{"formula": "WV4", "sg": "I4/m", "xc": "DFT-r2SCAN", "cell volume per atom [Å^3/atom]": 13.8}
{"formula": "NbRh2Ru2W", "sg": "Imm2, No. 44", "case": "keeping the NbWRu2Co2 lattice", "xc": "DFT-r2SCAN", "density of states N(E) averaged over approximately E_F ± 0.2 eV [states/eV per atom]": 1.098}
{"formula": "Co3Ag2Cu", "sg": "C2/m", "case": "on the lattice of Co3Pt2Cu", "xc": "DFT-r2SCAN", "average nearest-neighbor distance ⟨d_NN⟩ [Å]": 2.473, "average Ag-site bond length (12 nearest neighbors) [Å]": 2.657}
{"formula": "Hf5S3Zr", "sg": "R3, No. 146", "xc": "DFT-PBEsol", "second-order elastic constant C33 [GPa]": 217.3, "second-order elastic constant C44 [GPa]": 95.43, "Poisson's ratio (Voigt–Reuss–Hill average)": 0.317, "longitudinal sound velocity v_l (polycrystalline) [km/s]": 4.587, "v_t (polycrystal) [km/s]": 2.373, "Debye temperature from elastic wave velocities [K]": 296.7}
{"formula": "Hf2MoSe4Te2", "sg": "P-6m2, No. 187", "case": "keeping the W2MoSe4Te2 lattice", "xc": "DFT-HSE06", "calculated VBM–CBM gap [eV]": 0.00}
{"formula": "FeNa2O6Ru", "sg": "R-3, No. 148", "xc": "DFT-HSE06", "remark": "doubtful", "calculated VBM–CBM gap [eV]": 0.00}
{"formula": "BaPbGe2O6", "sg": "Fm-3m", "case": "on the lattice of SrPbGe2O6", "xc": "DFT-PBEsol", "Poisson's ratio (Voigt–Reuss–Hill average)": 0.242, "longitudinal sound velocity v_l (polycrystalline) [km/s]": 6.697, "v_t (polycrystal) [km/s]": 3.906, "Debye temperature from elastic wave velocities [K]": 576.8}
{"formula": "PbSn4Te5", "sg": "I4/mmm, No. 139", "xc": "DFT-r2SCAN", "D_calc [g cm⁻³]": 6.675, "average nearest-neighbor distance ⟨d_NN⟩ [Å]": 3.173, "unit-cell parameter a [Å]": 4.530, "c-axis length [Å]": 32.01, "average Pb-site bond length (6 nearest neighbors) [Å]": 3.221}
{"formula": "CuNpOP", "sg": "P4/nmm, No. 129", "xc": "PET-OMat-S (machine-learned potential)", "cell volume per atom [Å^3/atom]": 14.5, "expt.": "volume 14.57 Å³/atom (100 K, diffraction)"}
{"formula": "Mo3Nb4Ru", "sg": "Pmmm, No. 47", "xc": "PET-OMat-S (machine-learned potential)", "compression modulus [GPa]": 217}
{"formula": "Se5Tl2", "sg": "C2/m, No. 12", "xc": "PET-MAD-S 1.6 (machine-learned potential)", "remark": "without LO-TO splitting", "highest phonon wavenumber at q = 0 (without LO–TO splitting) [cm-1]": 253}
{"formula": "ordered LiAlSe0.5S1.5", "sg": "P1, No. 1", "case": "ordered, space group P1, 58% unlike pairs", "xc": "DFT-PBEsol", "remark": "doubtful: it relaxed to a cell whose proportions differ from the given one's by over 8%", "formation enthalpy [eV/atom]": -1.15}
{"formula": "In2La", "sg": "P6/mmm, No. 191", "case": "keeping the GdIn2 lattice", "xc": "DFT-HSE06", "calculated VBM–CBM gap [eV]": 0.00}
{"formula": "Ag2CdGeS3Te", "sg": "Pm, No. 6", "xc": "DFT-PBEsol", "formation enthalpy [eV/atom]": -0.27}
{"formula": "AgBi2In2La", "sg": "P-3m1, No. 164", "xc": "DFT-r2SCAN", "density of states N(E) averaged over approximately E_F ± 0.2 eV [states/eV per atom]": 0.551}
{"formula": "AsB2N", "sg": "P-4m2, No. 115", "xc": "DFT-HSE06", "D_calc [g cm⁻³]": 4.923, "average nearest-neighbor distance ⟨d_NN⟩ [Å]": 1.806, "unit-cell parameter a [Å]": 2.981, "c-axis length [Å]": 12.59, "average N-site bond length (4 nearest neighbors) [Å]": 1.705}